Task: estimate the vdW-DF-C09 result for Rb2Li2ZnCdSe4 (C222).
Answer: average electron effective mass 0.18 m₀

Q: What does r²SCAN give for Ta₃Mo₂Rh (Cmmm, orthorhombic)?
A: The density of electronic states g(E) within roughly 0.2 eV on either side of the Fermi level is 0.402 states/eV per atom.

Q: What does r²SCAN give for a neutral Y self-interstitial in YScSe₂ (P4/mmm, tetragonal) (32-atom cell)?
A: The maximum atomic displacement in the host lattice is 3.024 Å.

Q: What does r²SCAN give for Fe incorporated on the Zn sublattice in Cu₂ZnGaTe₄ (I4̄2m, tetragonal) (1 in 4)?
A: The density of electronic states g(E) within roughly 0.4 eV on either side of the Fermi level is 0.421 states/eV per atom, the spin polarisation in the vicinity of the Fermi level is 5.96 %, the total magnetization of the cell is 3.655 μB and the max. atomic spin moment m_s is 3.507 μB.

Task: estimate the r²SCAN result for Y₂VIr₃ (R3̄m, rhombohedral).
Answer: formation energy -0.9 eV/atom

Task: estimate the HSE result for Ga incorporated on the In sublattice in InAl₃As₂Sb₂ (Cm, monoclinic) (1 in 4) (remark: doubtful: it includes the strain energy of another functional's geometry).
Answer: ΔE_sub -0.2 eV

Task: estimate the MACE-MPA-0 (machine-learned potential) result for a neutral H interstitial in Pd5CuAl6 (P2/m) (24-atom cell, from the pure elements).
Answer: defect formation energy 0.8 eV

As measured, bulk Zn2SiO4 (willemite, R-3) has a band gap of 5.4 eV.
Task: estimate the HSE12 result for the (101) facet of Zn₂SiO₄ (zinc silicate) (I4̄2m, tetragonal) (8.1 Å film).
Answer: theoretical lowest direct band-gap energy E_dir 5.317 eV

Task: estimate the r²SCAN result for N incorporated on the As sublattice (site 2 of 5) in In₂Ga₂BAs₅ (Cm, monoclinic) (1 in 15).
Answer: ΔE_sub 0.9 eV

Task: estimate the HSE result for the (001) surface of Al (P4132) (10.4 Å film).
Answer: density of electronic states g(E) within roughly 0.2 eV on either side of the Fermi level 0.360 states/eV per atom

Task: estimate the HSE result for O substituting for N (next to 2 In, 2 Sc and 2 Y) in YSc4In3N8 (C2/m) (1 in 16).
Answer: theoretical width of the largest electronic gap close to E_F 1.955 eV and theoretical HOMO-LUMO gap 0.000 eV

Task: estimate the HSE result for the (100) facet of CsCaBr₃ (caesium calcium bromide) (Cmcm, orthorhombic) (8.6 Å film).
Answer: theoretical band gap E_g 4.5 eV

Task: estimate the LDA result for HfMo₂S₆ (P3̄1m, trigonal).
Answer: density of electronic states g(E) within roughly 0.4 eV on either side of the Fermi level 0.539 states/eV per atom

Q: What does GGA-PBEsol give for a (110)-oriented slab of TiNbVIr (about 13 Å thick)?
A: The density of electronic states g(E) within roughly 0.2 eV on either side of the Fermi level is 0.858 states/eV per atom.

Task: estimate the HSE result for the (100) surface of Ti2NbB4 (Immm) (7.6 Å film).
Answer: theoretical band gap E_g 0.0 eV

Q: What does mBEEF give for the (010) surface of Mg4La2PtCu (Amm2) (10.8 Å film)?
A: The vacuum work function is 3.3 eV.

Q: What does HSE give for IrPt₅Pd₄Si₅ (C2, monoclinic) (close pair)?
A: The density of electronic states g(E) within roughly 0.4 eV on either side of the Fermi level is 0.253 states/eV per atom.

Experimentally, In2S3 (β, I41/amd) has a band gap of 2.0 eV (direct).
Q: What does evGW0@r2SCAN give for In2S3 (R-3c)?
A: The theoretical width of the largest electronic gap close to E_F is 1.305 eV and the theoretical HOMO-LUMO gap is 1.305 eV.

Task: estimate the HISS result for the (001) surface of Ru2CoAl2 (I4/mmm) (7.0 Å film).
Answer: theoretical band gap E_g 0.0 eV

In experiments on V (Im-3m), the volume is 13.89 Å³/atom (diffraction).
Q: What does EAM (force field) give for V (vanadium) (Fd3̄m, cubic)?
A: The atomic volume is 14 Å^3/atom.

Task: estimate the r²SCAN result for the (100) facet of CrP₂ (chromium diphosphide) (C2/m, monoclinic) (7.1 Å film).
Answer: vacuum work function 4.7 eV

Q: What does vdW-DF-cx give for Co2Fe (I4/mcm)?
A: The density of electronic states g(E) within roughly 0.2 eV on either side of the Fermi level is 1.158 states/eV per atom, the spin polarisation in the vicinity of the Fermi level is 4.77 % and the max. atomic spin moment m_s is 1.683 μB.

Q: What does r²SCAN give for Zn incorporated on the Ag sublattice in Mo₅Ag₂ (I4/mmm, tetragonal) (10% Zn)?
A: The lattice constant a is 3.150 Å, the lattice constant c is 22.80 Å and the change in average atomic volume is -0.231 %.

Q: What does LDA give for LaSb (lanthanum antimonide) (P4/mmm, tetragonal) (remark: doubtful)?
A: The density of electronic states g(E) within roughly 0.2 eV on either side of the Fermi level is 0.486 states/eV per atom and the mean Fermi velocity ⟨v_F⟩ is 3.678 10⁵ m/s.

Task: estimate the r2SCAN+D3(BJ) result for AgAuP₂O₄ (Pm, monoclinic).
Answer: formation energy -1.2 eV/atom

Task: estimate the rVV10 result for ZnHg₂S₃ (P1, triclinic).
Answer: bulk elastic modulus 32 GPa

Q: What does HSE give for InAlGaNAs₂ (P1, triclinic) (remark: doubtful: it includes the strain energy of another functional's geometry)?
A: The ΔE_mix vs. Cm InAl₂NAs₂ and Cm InGa₂NAs₂ is 11.55 meV per atom.

Task: estimate the PBEsol+D3(BJ) result for Br incorporated on the Se sublattice (site 3 of 3) in Cd₂Hg₃Se₃Te₂ (Cm, monoclinic) (1 in 9) (remark: doubtful: it includes the strain energy of another functional's geometry).
Answer: ΔE_sub -0.2 eV

Task: estimate the GGA-PBEsol result for a neutral H interstitial in CaCoS₂O₈ (C2/m, monoclinic) (36-atom cell).
Answer: total magnetization of the cell 8 μB and max. atomic spin moment m_s 2.356 μB

Q: What does N12 give for a neutral In-on-Y antisite in YCuIn5 (P4/mmm) (28-atom cell, from the pure elements) (remark: doubtful: it includes the strain energy of another functional's geometry)?
A: The defect formation energy is 2.2 eV.

Q: What does r2SCAN-L give for SnHgS₂ (P1̄, triclinic)?
A: The density of electronic states g(E) within roughly 0.2 eV on either side of the Fermi level is 0.351 states/eV per atom.

Task: estimate the r²SCAN result for a (110)-oriented slab of Sc₂ZrZn (about 9 Å thick (on the ordered crystal's own axes)).
Answer: density of electronic states g(E) within roughly 0.2 eV on either side of the Fermi level 0.774 states/eV per atom